Simulation summary

DFT-PBE run on CSiO₄ (P6̄m2) finished: ΔE_f = -1.6 eV atom⁻¹
DFT-PBE run on beta-tin Ge (I4₁/amd) finished: mean atomic volume = 20 Å3/atom; vs experimental value: Ge (Fd-3m): volume = 22.64 Å³/atom (298 K, diffraction)
DFT (LDA) run on CoAs (P63/mmc) finished: ΔE_f = -0.4 eV atom⁻¹; vs experimental value: CoAs (Pnma): formation enthalpy = -40.6 kJ/mol (298.15 K)
DFT-PBE run on Ni₂AlO₄ (I4₁/amd) (remark: not the ground state) finished: largest on-site spin moment = 1.232 Bohr magnetons
DFT-PBEsol run on ScCu₂GaO₄ (P312), +1.5% biaxial strain in the (0001) plane finished: strain component in the direction normal to (0001) = -0.781 %
DFT-PBE run on Ga₂AlP₃ (Imm2) finished: Hill-averaged shear modulus G_H = 49.79 GPa, Young's modulus (Voigt–Reuss–Hill average) = 123.3 GPa
DFT-PBE run on GaBSb₂ (C2/m) (remark: without LO-TO splitting) finished: highest Γ-point phonon frequency = 265 1/cm
DFT-PBEsol run on Sc₄Ir₇Co (C2/m), +2.4% uniaxial strain along [001], other dimensions held finished: average DOS within approximately ±0.4 eV of the Fermi level = 0.875 states/eV per atom, elastic strain energy = 10.73 meV/atom, σ (uniaxial, tension positive) = 8.725 GPa
HSEsol run on GdTaP₂Cl₂ (R3̄m) finished: magnetic moment per atom = 1.2 μB per atom
DFT-r2SCAN run on calcite-type GaBO₃ finished: crystal density = 4.955 g/cm³, nearest-neighbor distance averaged over all atoms = 1.502 Å, length of lattice vector a = 4.582 Å, unit cell dimension c = 14.21 Å, ⟨d_NN⟩ (Ga site, 6-fold coordination) = 1.996 Å; vs experimental value: a = 4.571, c = 14.192 Å (single crystal, 293 K, single-crystal X-ray diffraction)
DFT-PBE run on MgNbO₃ (Pm3̄m) finished: average DOS within approximately ±0.2 eV of the Fermi level = 0.304 states/eV per atom
MS2 run on InGaP₂ (P3m1), +3% uniaxial strain along [11-20] finished: theoretical band gap E_g = 0.9 eV; vs experimental value: unstrained Ga0.5In0.5P (alloy, F-43m): band gap = 1.9 eV (298 K, direct, disordered, lattice-matched to GaAs, spectroscopic ellipsometry)
PBE0 run on Ba₄Nb₂O₉ (P6₃/m), +1.6% biaxial strain in the (0001) plane finished: theoretical smallest direct gap = 5.927 eV
DFT-PBEsol run on SrAl2ZrO6 (P4/mmm) finished: crystal density = 5.499 g/cm³, nearest-neighbor distance averaged over all atoms = 1.975 Å, length of lattice vector a = 3.672 Å, unit cell dimension c = 7.364 Å, ⟨d_NN⟩ (Sr site, 12-fold coordination) = 2.712 Å
DFT-r2SCAN run on Li₄CuAsF₃ (P6/mmm), +2.25% uniaxial strain along [0001] finished: average DOS within approximately ±0.2 eV of the Fermi level = 0.462 states/eV per atom
PET-OMat-S (machine-learned potential) run on TlPb (R-3m) finished: Hill-averaged shear modulus G_H = 14.04 GPa, Young's modulus (Voigt–Reuss–Hill average) = 36.76 GPa, C11 = 51.62 GPa, C12 = 34.57 GPa, C13 = 10.72 GPa, C33 = 74.12 GPa
DFT-PBE run on Li₄AsH (I4₁/a) finished: m_e* = 0.32 m0
DFT-PBEsol run on Sn₄SSe₂Te (C2/m) finished: crystal density = 6.186 g/cm³, nearest-neighbor distance averaged over all atoms = 2.944 Å, length of lattice vector a = 14.09 Å, unit-cell parameter b = 4.225 Å, unit cell dimension c = 7.243 Å, cell angle beta (conventional cell) = 99.39 °
SevenNet-0 (machine-learned potential) run on NiPtAsI (P3m1) finished: ΔE_f = -0.1 eV atom⁻¹
DFT-PBE run on Na2ZnSi2O6 (Fdd2) (remark: doubtful: the differences between the cells may be largely numerical noise or rounding) finished: m_e* = 0.47 m0
HSE06@PBE run on HfGeSi₄N₈ (Pm), +2.4% biaxial strain in the (001) plane, other dimensions held finished: theoretical smallest direct gap = 4.220 eV
DFT-PBEsol run on MgHgHF3 (Cmcm) finished: crystal density = 5.898 g/cm³, nearest-neighbor distance averaged over all atoms = 1.838 Å, length of lattice vector a = 7.160 Å, unit-cell parameter b = 6.186 Å, unit cell dimension c = 7.193 Å, mean distance between the Hg site and its first-shell neighbors = 1.649 Å
DFT-PBE run on LaNbO4 (P-4m2), at 12 GPa finished: theoretical smallest direct gap = 1.786 eV; vs experimental value: LaNbO4 (monoclinic fergusonite, C2/c) at ambient pressure: band gap = 4.35 eV (powder, UV-vis diffuse reflectance)
DFT-r2SCAN run on fluorite-type MgF2 (Fm-3m) finished: ΔE_f = -3.7 eV atom⁻¹; vs experimental value: MgF2 (P42/mnm): formation enthalpy = -1124.2 kJ/mol (298 K)
DFT-PBEsol run on AlVO₄ (P4̄2₁m), at 12 GPa finished: length of lattice vector a = 4.477 Å, unit cell dimension c = 5.381 Å, crystal density = 4.369 g/cm³, nearest-neighbor distance averaged over all atoms = 1.782 Å, min. Al–1NN distance = 1.781 Å, largest Al–ligand distance in the first coordination shell = 1.781 Å
GW (G0W0@PBEsol) run on ScAlN₂ (P4/mmm), -0.8% biaxial strain in the (100) plane finished: theoretical smallest direct gap = 1.672 eV
PBE+U run on RbNiP₃O₉ (P6̄c2) finished: mean atomic volume = 14 Å3/atom
WC run on Tl₂CdTiTe₄ (I4̄2m) finished: m_e* = 0.40 m0
DFT-PBE run on ScBiAl₂O₆ (R3), -0.8% uniaxial strain along [0001] finished: mean atomic volume = 11 Å3/atom
SevenNet-l3i5 (machine-learned potential) run on Si₄GeC₃ (P4̄3m), +1% uniaxial strain along [111] finished: mean atomic volume = 13 Å3/atom
DFT-r2SCAN run on Ba₂CoAlO₅ (Imma) finished: magnetic moment per atom = 0.0 μB per atom
DFT-PBE run on Ba₃ZrSn₂O₉ (P4/mmm), +1.2% biaxial strain in the (001) plane finished: hole conductivity effective mass (directional harmonic mean) = 1.991 m0, elastic strain energy = 3.450 meV/atom, mean in-plane stress σ_∥ (positive = tensile) = 3.317 GPa